Computed values

Crystal & Symmetry & Case & Functional & Theoretical energy band gap [eV] & expt. \\
\hline
BaCuPbO4 & I4mm & - & DFT-PBEsol & 0.00 & - \\
MnGa4 & Im-3m & -1% uniaxial strain along [110] & DFT-PBE & 0.00 & unstrained MnGa4 (Im-3m): band gap 0 eV (a metal, no gap) \\
SnBiGaSe4 & - & two-dimensional (2D) nanosheet & HSE03 & 0.61 & - \\
K4CdP2 & R-3m & -0.8% uniaxial strain along [11-20] & HSE06@PBE & 1.45 & - \\
ScGaN2 & P3m1 & - & DFT-PBEsol & 2.18 & - \\
cubic perovskite BaTiO3 & - & - & DFT-HSE06 & 3.07 & band gap 3.41 eV (thermal gap from high-temperature equilibrium conductivity (above 600 C), conductivity minimum vs PO2) \\
Co4InTl & P-6m2 & - & DFT-r2SCAN & 0.00 & - \\
Mg3Zn5S4Se4 & Pm & ε_[010] = +1.5%, uniaxial & HSE06@PBE & 2.96 & - \\
SrO2 & I4/mmm & in the unit cell of BaO2 & DFT-r2SCAN & 3.27 & - \\
ZnTa2O6 & P4_2/mnm & ε_[110] = -2.4%, uniaxial & PBE0@PBE & 5.34 & unstrained ZnTa2O6 (Pbcn): band gap 4.36 eV \\
CsMgCl3 & P6_3/mmc & - & DFT-PBEsol & 5.23 & band gap 8.5 eV \\
In2AlSbAs2 & P3m1 & +0.8% biaxial strain in the (0001) plane & DFT-PBEsol & 0.00 & - \\
In2Ga2SSe3 & P3m1 & (0001) biaxial strain, ε = -3% & optB88-vdW & 1.01 & - \\
KSn2Cl5 & I4/mcm & - & DFT-r2SCAN & 3.25 & - \\
BaAl2TiO6 & R32 & - & HSE03 & 2.62 & - \\
Mg3Sb2 & Pn-3m & - & DFT-PBEsol & 0.42 & Mg3Sb2 (P-3m1): band gap 0.82 eV (0 K) \\
weberite-type Y3TaO7 & C222_1 & ε_[010] = +2%, uniaxial & HSE06@PBE & 5.43 & - \\
TlInAsBr & Fmmm & - & r2SCAN+rVV10 & 0.00 & - \\
HfTiO4 & P2_1/c & - & HSEsol & 3.71 & HfTiO4 (orthorhombic, Pbcn): optical gap 3.42 eV (film, as deposited, indirect allowed transition, XPS Hf:Ti 0.48:0.52, optical absorption) \\
rock-salt RbF & Fm-3m & -3% biaxial strain in the (110) plane & HSE06@PBE & 7.62 & unstrained RbF (Fm-3m): band gap 10.3 eV \\
GeBi2Se2Te2 & I-4m2 & - & DFT-PBEsol & 0.00 & - \\
ZrHfO4 & I-4m2 & +3% biaxial strain in the (001) plane, other dimensions held & GW (G0W0@PBE) & 5.56 & - \\
Ga3AlP2As2 & Amm2 & - & DFT-PBE & 1.02 & - \\
In2AlP2As & P3m1 & -3% biaxial strain in the (0001) plane & DFT (LDA) & 0.82 & - \\
Ca2InVO6 & P4/mmm & - & DFT-r2SCAN & 0.00 & - \\
MgCd4Zn3O8 & Pm & ε_[001] = +1.2%, uniaxial & DFT (LDA) & 0.32 & - \\
MgI2 & - & two-dimensional (2D) nanosheet & vdW-DF-cx & 3.75 & - \\
SnGeSeTe & Pmn2_1 & - & GW (G0W0@PBE) & 0.51 & - \\
Sn9Si7 & Cm & - & WC & 0.00 & - \\
h-BN & P63/mmc & -2% biaxial strain in the (0001) plane & GW (G0W0@LDA) & 5.14 & unstrained BN (hexagonal, P63/mmc): band gap 5.97 eV (single crystal) \\
zinc-blende SiGe & - & (110) biaxial strain, ε = -1.2% & GW (G0W0@PBE) & 0.90 & Si0.5Ge0.5 (alloy, amorphous): optical gap 1.45 eV (film, hydrogenated a-Si,Ge:H, about 50 at.% Ge, glow discharge, Tauc plot) \\
zinc-blende MgSe & F-43m & - & DFT-PBEsol & 2.53 & band gap 4.05 eV (zinc blende, 300 K) \\